formula	space group	case	measured	theory	remark	bulk modulus [GPa]
sodium indium tin fluoride NaInSnF6	P312	-	-	PBEsol	-	23
Ti3Mo2WGe2Si	Amm2	-	-	MACE-MPA-0 (machine-learned potential)	-	191
silver gallium oxide AgGaO2	C2/m	-	AgGaO2 (delafossite, R-3m): bulk modulus 172 GPa (powder, high-pressure X-ray diffraction)	PET-OMAD-S (machine-learned potential)	-	148
titanium nickel germanide TiNiGe	P-62m	-	-	MACE-MPA-0 (machine-learned potential)	-	159
ordered Hf0.5Ti0.5NBr	P2/m	-	-	MACE-MPA-0+D3(BJ) (machine-learned potential)	-	55
BaFe2PAs	I4mm	-	-	HSE06	-	91
calcium iron cobalt silicide Ca2Fe3CoSi4	C222	-	-	PBEsol	-	119
InAl2PN2	P3m1	-	-	PBEsol	-	123
wolframite-type ScNbO4	P2/c	-	-	PET-OMAD-S (machine-learned potential)	-	166
AlScGe2O7	C2	-	-	MACE-MPA-0+D3(BJ) (machine-learned potential)	-	155
ordered CdS0.25Te0.375Se0.375	P1	-	-	Stillinger-Weber (force field)	-	50
CuTlSSe	I2_12_12_1	-	-	PET-MAD-S 1.6 (machine-learned potential)	-	62
CaPdRhP2	I-4m2	-	-	PET-OMat-S (machine-learned potential)	-	123
Sn3S2Se4	P3m1	-	-	rVV10	-	35
CdPbBi2 intermetallic	I-42d	-	-	LDA	-	39
gold aluminum sulfide AuAlS2	R-3m	-	-	r2SCAN	-	89
Rb2TeO4	I-42m	-	-	LDA	-	19
ruthenium telluride RuTe2	Pa-3	at 2 GPa	-	r2SCAN	-	131
YInTe2	Amm2	-	-	PBEsol	-	56
calcium lanthanum sulfide Ca2LaS3	P-3m1	-	-	r2SCAN	-	67
B3P2Bi	P3m1	-	-	r2SCAN	-	128
CdIn4P4Se	R3m	-	-	SevenNet-0 (machine-learned potential)	-	54
Na2Ag2Al intermetallic	Immm	-	-	PBEsol	-	34
Cs4Bi3SbN4	Cm	-	-	PBEsol	doubtful: the cell isn't fully relaxed	11